Formula & Space group & Case & expt. & Functional & Remark & Result \\
\hline
K2CsBr3 & Immm, #71 & - & - & r2SCAN meta-GGA & without LO-TO splitting & top zone-centre optical mode 120 cm^-1 \\
CuSiSO2 & Pmc2_1, #26 & - & - & r2SCAN+D3(BJ) & - & density of states within about 0.4 eV of the Fermi energy 0.227 states/eV per atom; spin polarization P close to the Fermi level -56.25 %; Voigt–Reuss–Hill shear modulus 21.36 GPa; Young's modulus (Voigt–Reuss–Hill average) 54.03 GPa; highest Γ-point phonon frequency of the simulation cell 959.7 cm^-1; largest atomic spin magnetic moment 0.273 μB \\
Zn2Mg2Ba & Cmmm, #65 & - & - & HSE12s & - & V/N 26.5 Å^3/atom \\
Pt & I4/mmm & - & Pt (Fm-3m): bulk modulus 273 GPa (300 K, isothermal, fitted with high-temperature data, X-ray diffraction compression) & DFT (PBEsol) & - & K0 282 GPa \\
TlPt3 & Pm-3m, #221 & - & - & DFT (PBEsol) & - & K0 216 GPa \\
AuWTi2 & Ama2, #40 & - & - & BEEF-vdW & - & E_f -0.11 eV/atom \\
BaPdSn3 & Fmm2 & - & - & DFT (PBEsol) & - & calculated bandgap 0.00 eV \\
La3O4Br & P4/mmm, #123 & - & - & SG4 & without LO-TO splitting & top zone-centre optical mode 516 cm^-1 \\
SrAl2Te4 & Cccm & - & - & DFT-LDA & doubtful: it includes the strain energy of another functional's geometry & E_f -0.85 eV/atom \\
ordered Zn0.25Cd0.75Se0.5Te0.5 & Amm2, #38 & - & - & DFT (PBEsol) & without LO-TO splitting & top zone-centre optical mode 180 cm^-1 \\
W3MoC4 & P-6m2 & - & - & DFT (PBEsol) & - & electron-phonon resistivity at 300 K 10.4 μΩ·cm \\
MnV2 & I4/mmm, #139 & -1.5% biaxial (110) strain at constant perpendicular cell length & - & HISS & without LO-TO splitting & top zone-centre optical mode 438 cm^-1 \\
TaAlO4 & Cmmm, #65 & - & - & DFT (PBEsol) & - & E_f -2.98 eV/atom \\
W2VZr & P4/mmm, #123 & constrained to the NbVW2 lattice & - & optB88-vdW & - & density of states within about 0.2 eV of the Fermi energy 1.134 states/eV per atom; mean Fermi velocity ⟨vF⟩ 4.580 10⁵ m/s \\
GaCuKBO4 & I-4, #82 & - & - & HSE06 hybrid DFT & without LO-TO splitting & top zone-centre optical mode 877 cm^-1 \\
ZnLaPO & R-3m, #166 & - & ZnLaPO (P4/nmm): band gap 1.5 eV (approximate) & HSE06 hybrid DFT & - & calculated bandgap 1.98 eV \\
cubic perovskite FeBaO3 & - & - & FeBaO3 (R3m): volume 13.08 Å³/atom (293 K, diffraction) & HSE06 hybrid DFT & - & V/N 12.2 Å^3/atom \\
Zn3PdRh2 & P4/mmm, #123 & biaxially strained by +0.5% in the (100) plane & - & r2SCAN meta-GGA & - & V/N 13.5 Å^3/atom \\
ScHfTi2O4 & P2/m & on the lattice of ScHfTi2N4 & - & r2SCAN meta-GGA & - & density of states within about 0.2 eV of the Fermi energy 0.486 states/eV per atom \\
BeZn2S3 & R3m & - & - & DFT (PBEsol) & - & lowest optical phonon frequency at Γ (imaginary shown as negative) 69.22 cm^-1; average high-frequency dielectric constant 5.813; direction-averaged lattice contribution to the thermal conductivity at 300 K 22.11 W/mK; κL (⊥ c, 300 K) 23.23 W/mK; κL along the c axis at 300 K 19.88 W/mK; directionally averaged lattice thermal conductivity at 300 K without isotope scattering 23.39 W/mK \\
Cd2BaRb2O4 & C2/m, #12 & - & - & r2SCAN meta-GGA & without LO-TO splitting & top zone-centre optical mode 487 cm^-1 \\
Sn2SiGe2 & R3m & at 4 GPa & - & HISS & - & calculated bandgap 0.00 eV \\
ordered Cs0.5Na0.5LiTe & P4mm, #99 & - & - & HSE06 hybrid DFT & - & calculated direct gap Eg,dir 2.608 eV; hole conductivity effective mass (directional harmonic mean) 0.731 m_0 \\
MgGa2Se4 & P-42m & - & MgGa2Se4 (defect chalcopyrite-like, tetragonal, I-4): band gap 2.96 eV (powder, 300 K, UV-Vis-NIR diffuse reflectance) & HSE06 hybrid DFT & - & calculated bandgap 2.22 eV \\
InZn2Y3 & P4/mmm, #123 & - & - & GAM & - & density of states within about 0.2 eV of the Fermi energy 0.864 states/eV per atom \\
MnLiSb & P4/nmm, #129 & - & - & MACE-MPA-0 (machine-learned potential) & not the ground state & lowest optical phonon frequency at Γ (imaginary shown as negative) 34.09 cm^-1 \\
AuRbC2 & P4_2/mmc, #131 & - & - & MS1 & - & E_f 0.15 eV/atom \\
hexagonal MoP & - & - & highest zone-centre phonon 409 cm⁻¹ (single crystal, Raman at room temperature) & DFT-LDA & without LO-TO splitting & top zone-centre optical mode 418 cm^-1 \\
NiCo5 & P4/mmm, #123 & - & - & HSE06 hybrid DFT & doubtful: the run may have ended in a false, metastable or unconverged electronic or spin state & total magnetic moment per atom 1.74 μ_B/atom \\
Ti4CSb2N & P-3m1, #164 & - & - & DFT (PBEsol) & - & K0 155 GPa \\
In3GaAl2N6 & P3m1 & +2.4% biaxial strain in the (0001) plane, other dimensions held & - & PET-OMAD-S (machine-learned potential) & - & lowest optical phonon frequency at Γ (imaginary shown as negative) 54.17 cm^-1 \\
V2NSb & P6_3/mmc, #194 & - & - & PET-OMAD-S (machine-learned potential) & - & E_f -0.68 eV/atom \\